Simulation summary

We ran SOGGA on Al substituting for Hg in MnHgTe2 (R-3m) (1 in 7) and found that its near-Fermi-level density of states (DOS, window half-width ≈ 0.4 eV) is 0.580 states/eV per atom, its spin polarization near the Fermi level is -4.20 %, its M$_{tot}$ per cell is 22.41 μB and its highest spin magnetic moment among all atomic sites is 3.256 μB.
When BaSrIr4CuSb3 (I212121) is calculated with DFT (PBEsol), the ΔH$_{f}$ is -0.38 eV atom⁻¹.
We ran r2SCAN+rVV10 on a Na-on-Sn substitution (Na$_{Sn}$) in LiNbO3-type zinc tin trioxide (R3c) (1 in every 8 substituted) (remark: doubtful: it includes the strain energy of another functional's geometry) and found that its ΔE$_{sub}$ is 6.47 eV.
When orthorhombic ZrNiSi$_{2}$ (Cmcm) is calculated with DFT (PBEsol), the V/N is 14.3 Å3/atom.
We ran DFT (r2SCAN) on a Sn-on-Al substitution (Sn$_{Al}$) (site 5 of 5) in orthorhombic La$_{2}$AuAl$_{7}$ (C222) (1 in every 21 substituted) and found that its near-Fermi-level density of states (DOS, window half-width ≈ 0.4 eV) is 0.373 states/eV per atom.
When tetragonal LaYGa$_{2}$(110) (P4/mmm) (20.5 Å slab) is calculated with DFT (r2SCAN), the surface energy σ is 1.00 J m-2.
We ran DFT (PBEsol) on In substituting for Si in Ir2Ni4GaSi (P-4m2) (1 in 4) and found that its near-Fermi-level density of states (DOS, window half-width ≈ 0.4 eV) is 1.072 states/eV per atom, its spin polarization near the Fermi level is -17.31 %, its M$_{tot}$ per cell is 5.768 μB and its highest spin magnetic moment among all atomic sites is 0.547 μB.
Experimentally, Sn2TiO4 (P42/mbc) has a band gap of 1.5 eV (powder, surface photovoltage spectroscopy). When tetragonal Sn$_{2}$TiO$_{4}$ (P4$_{2}$/mbc) is calculated with DD-r2SCANH, the computed widest band gap in the vicinity of the Fermi level is 2.195 eV and the computed energy gap between occupied and unoccupied states is 2.195 eV.
We ran DFT (r2SCAN) on the (11-20) surface of Ag2PbMnCl6 (R-3) (13.3 Å film) (remark: doubtful: the result may have an error that comes from the set-up or the analysis) and found that its highest spin magnetic moment among all atomic sites is 4.540 μB.
When orthorhombic ordered In$_{0.5}$Al$_{0.5}$P$_{0.25}$Sb$_{0.75}$ (Cmm2) is calculated with DFT (PBEsol), the computed band gap is 0.26 eV.
When the (100) surface of Fe5Ir (Cmmm) (6.1 Å film) is calculated with SevenNet-0 (machine-learned potential), the surface energy σ is 1.83 J m-2.
We ran hybrid DFT (HSE06) on La4BiP2Te (P2/m) and found that its computed band gap is 0.00 eV.
When a two-dimensional structure of monoclinic SnPt$_{2}$S$_{2}$Se$_{4}$ (C2/m) (1 monolayer) is calculated with rVV10, the cleavage energy E$_{cl}$ is 0.45 J m-2.
When tetragonal Sr$_{2}$Pd$_{3}$InGe$_{4}$ (P$\bar{4}$m2) is calculated with DFT (r2SCAN), the near-Fermi-level density of states (DOS, window half-width ≈ 0.4 eV) is 0.404 states/eV per atom.
When a Br-on-Se substitution (Br$_{Se}$) (next to 3 W) in rhombohedral TaWS$_{2}$Se$_{2}$ (R3m) (1 in every 8 substituted) is calculated with rVV10 (remark: doubtful: the average over energy may be far from the value at the Fermi level itself, and can even change the other way), the near-Fermi-level density of states (DOS, window half-width ≈ 0.4 eV) is 0.435 states/eV per atom.
When the neutral Hf vacancy (V$_{Hf}$) (14-fold site) in orthorhombic Hf$_{3}$InN (Cmcm) (vs. pure elements, 30 atoms/cell) is calculated with optB88-vdW (remark: doubtful: it includes the strain energy of another functional's geometry), the ΔE$_{f}$ is 2.47 eV.
When orthorhombic MgZn$_{2}$SSe$_{2}$(010) (Imm2) (10.0 Å slab) is calculated with DFT (PBEsol), the surface energy σ is 0.49 J m-2.
When tetragonal ordered VNi$_{5}$As$_{0.5}$P$_{0.5}$ (I4/mmm) is calculated with HSE12, the total magnetic moment per atom is 0.30 μB/atom.
We ran r2SCAN+SOC on a Nb-on-Ta substitution (Nb$_{Ta}$) in hexagonal Ti$_{6}$TaSiC$_{4}$ (P$\bar{6}$m2) (1 in every 4 substituted) and found that its ΔE$_{sub}$ is -0.01 eV.
When Pd4AuIn3 (P4/mmm) is calculated with DFT (r2SCAN), the lattice parameter a is 4.511 angstrom and the lattice parameter c is 6.704 angstrom.
When the (101) surface of Au5Cu4Ge (P4/mmm) (12.2 Å film) is calculated with DFT (r2SCAN), the near-Fermi-level density of states (DOS, window half-width ≈ 0.2 eV) is 0.283 states/eV per atom.
When Nb8W (I4/mmm) is calculated with PET-OMAD-S (machine-learned potential), the B$_{0}$ is 159 GPa.
When a Hg-on-Al substitution (Hg$_{Al}$) in rhombohedral ordered Sc$_{0.25}$In$_{0.5}$Al$_{0.25}$N (R3m) (1 in every 4 substituted) is calculated with DFT (PBEsol), the M$_{tot}$ per cell is 1 μB and the highest spin magnetic moment among all atomic sites is 0.155 μB.
When the (10-10) surface of MnNi3Ga2 (P-3m1) (10.5 Å film) is calculated with DFT-LDA, the total magnetic moment per atom is 0.66 μB/atom.